First-principles data

compound  space group  system  method  remark  result  measured
hexagonal cesium vanadium trichloride  P6_3/mmc, no. 194  -  DFT (r2SCAN)  not the ground state  formation energy -2.00 eV per atom  -
MgSn4ZnO6  Cm  sheet, 2 layers  HISS  doubtful  ionization energy 5.38 eV  -
CuCNS  P63mc  -  PBE0  -  calculated widest gap near the Fermi level 3.942 eV; calculated gap between filled and empty levels 3.942 eV  band gap 3.6 eV
orthorhombic Mg-Ag-Al-Ga compound Mg12Ag2AlGa  Cmmm, no. 65  -  DFT (r2SCAN)  -  density of states within about 0.4 eV of the Fermi level 0.351 states/eV per atom  -